Simulation summary

D023 MnPd3 (I4/mmm), no spin by DFT (PBEsol) => cell volume per atom 14 Å^3/atom [observed: MnPd3 (I4/mmm): volume = 14.83 Å³/atom (diffraction)]
LiAu2 (P-3m1) by SevenNet-l3i5 (machine-learned potential) => lowest ω_opt(Γ) (< 0 if imaginary) 41.70 cm^-1
sphalerite ZnSe by DFT-LDA (remark: doubtful) => mean electronic dielectric constant ε∞ 7.562, zero-frequency electronic refractive index (directional average) 2.750 [observed: electronic permittivity = 5.75 (286 K), refractive index = 2.4 (mean value)]
fluorite-type CoSi2 (Fm-3m), +2.4% uniaxial strain along [111] by DFT (PBE) => DOS within ~0.2 eV of EF 0.359 states/eV per atom, avg. Fermi velocity vF 7.184 10⁵ m/s, ΔE vs. the undeformed cell 5.141 meV/atom, applied uniaxial stress (σ > 0 for tension) 5.108 GPa